We ran r²SCAN + SOC on TlMnVS3 (Cmcm, #63) and found that its magnetic anisotropy energy density is 0.064 MJ/m³ and its anisotropy energy E_ani is 0.025 meV per magnetic atom. We ran DFT (r2SCAN) on Mg2Ir5InSi2 (P4/mbm, #127) and found that its VLT (10 nm film) is 28 %. We ran r²SCAN + SOC on NiRh4ZnAl2 (P4/mmm) and found that its μ_orb of Rh (spins ∥ c) is 0.017 μ_B and its μ_orb of Rh (spins ∥ a) is 0.015 μ_B. When TiTa3S6 (P6322, #182) is calculated with DFT (r2SCAN), the abs(C_Q) for S is 3.75 MHz and the highest NQR transition frequency for S is 1.89 MHz. We ran DFT (r2SCAN) on AgP3O9 (C2221) (at 300 K) and found that its C_v-weighted anharmonic phonon linewidth as % of frequency is 3.4. When Na3AuH4 (Pmn21) is calculated with DFT (r2SCAN), the principal EFG component V_zz at the Au site is -8.79 ×10²¹ V/m², the asymmetry parameter η of the Au EFG tensor is 0.89, the abs(C_Q) for Au is 116 MHz and the highest NQR transition frequency for Au is 65.3 MHz. We ran DFT (r2SCAN) on a film of a-Sc0.8Zr0.2O1.6 on monolayer WSe2 (remark: a learned potential made the glass; this method failed its lab check) and found that its gate insulator density ρ_ins is 4.080 g/cm³ and its high-frequency dielectric constant of the insulator is 4.300. When Y3Au2Ga4 (C2/m) is calculated with DFT (r2SCAN), the principal EFG component V_zz at the Au site is 37.2 ×10²¹ V/m², the asymmetry parameter η of the Au EFG tensor is 0.18, the abs(C_Q) for Au is 492 MHz and the highest NQR transition frequency for Au is 247 MHz. We ran r²SCAN+rVV10 on monolayer MoTe2 in contact with Ir(110) and found that its sheet-induced vacuum level shift is -0.704 eV. We ran r²SCAN + SOC on ordered Ba0.8Sr0.2Te (R-3m, #166) and found that its S_c (undoped, 900 K) is -303 μV/K. When amorphous Ni61Al25Nb9Ta5 is calculated with DFT (r2SCAN) (remark: a learned potential made the glass; the density missed its lab check), the E-modulus is 118.709 GPa, the mean coordination by solid-angle shells is 12.180 and the mean bond length by solid-angle shells is 2.59 Å. When B22C6Fe67Ta5 glass is calculated with DFT (r2SCAN) (remark: a learned potential made the glass; the density missed its lab check), the E-modulus is 167.823 GPa, the mean coordination by solid-angle shells is 11.790 and the mean bond length by solid-angle shells is 2.443 Å. We ran r²SCAN + SOC on holes in CsCuZrSe3 (Cmcm) (remark: The undoped crystal's own electrons and holes change the coefficient by 10 μV/K or more up to 10¹⁹ per cm³ at 600 K and up to 10¹⁹ at 900 K, and the second set's often at heavier doping and lower temperature too. Those values hang on the gap, and on giving electrons and holes the same relaxation time. r2SCAN usually makes a gap too narrow. HSE06 gives these bands a gap of 0.95 eV) and found that its thermoelectric power (TEP) at 900 K with doping of 1e+18 per cubic centimetre is 27 μV/K. When KCu3S2 (C2/m, #12) (r2SCAN-optimized structure) is calculated with G₀W₀@r²SCAN, the calculated minimum vertical gap between the valence and conduction bands is 1.62 eV. Experiment gives KCu3S2 (C2/m) a band gap of 1.46 eV (powder, UV-vis absorption). When Au-197 Mossbauer data on Sc3Ag3Au2 (P-62m, #189) is calculated with DFT (r2SCAN), the electric quadrupole splitting at the gold nucleus is 2.16 mm/s, the principal EFG component V_zz at the Au site is 20.4 ×10²¹ V/m² and the asymmetry parameter η of the Au EFG tensor is 0.00. When Co5NiPt4 (Pmmm, #47) is calculated with DFT (r2SCAN), the asymmetry parameter η of the Ni EFG tensor is 0.02. When vanadium-site Mo in brannerite-type CdV2O6 (under the most favorable growth conditions for the defect) is calculated with r²SCAN with HSE06 band edges (remark: further charges may be stable), the E_form at the VBM (q = +1) is -2.42 eV and the E_form at the VBM (q = 0) is 0.59 eV. When BaSr2Fe2N4 (Immm, #71) is calculated with r²SCAN + SOC, the local orbital moment on Fe with [0.04 1 0] as the spin quantisation axis is 0.030 μ_B and the μ_orb of Fe (spins ∥ c) is 0.034 μ_B. When the junction between AlxGa1−xAs (x = 0.75) and GaP1−xSbx (x = 0.3125) grown on GaAs(001) is calculated with HSE06 + SOC (remark: the electron barrier from the first layer into the second and hole barrier from the first layer into the second missed their lab checks), the conduction band discontinuity ΔE_c (positive if higher in GaP0.6875Sb0.3125) is 0.139 eV. When LaHgO2Br (P21/m, #11) is calculated with DFT (r2SCAN), the abs(C_Q) for Hg is 588 MHz and the highest NQR transition frequency for Hg is 295 MHz. We ran DFT (r2SCAN) on CoCuAs (P4/nmm, #129) and found that its paramagnetic Curie temperature θ_p is 54 K. We ran DFT (r2SCAN) on Y5Cu2Sn (I4/mcm, #140) and found that its principal EFG component V_zz at the Cu site is -2.74 ×10²¹ V/m², its asymmetry parameter η of the Cu EFG tensor is 0.70, its abs(C_Q) for Cu is 14.6 MHz, its highest NQR transition frequency for Cu is 7.86 MHz and its principal EFG component V_zz at the Sn site is -3.78 ×10²¹ V/m². When As7Se65Te28 glass is calculated with DFT (r2SCAN), the zero-frequency dielectric constant is 12.777. When La6OsCl11 (C2/m) is calculated with r²SCAN+rVV10, the E(VB) − E(VB−1) in the spin channel of the valence-band maximum is 0.03 eV.